LiVOS (P3m1) by DFT-r2SCAN (remark: doubtful: it includes the strain energy of another functional's geometry) -> heat of formation -1.6 eV per atom
MnP-type platinum monogermanide (#62) by DFT-r2SCAN (remark: doubtful: it includes the strain energy of another functional's geometry) -> heat of formation -0.5 eV per atom [expt.: formation enthalpy = -90.79 kJ/mol (direct synthesis calorimetry)]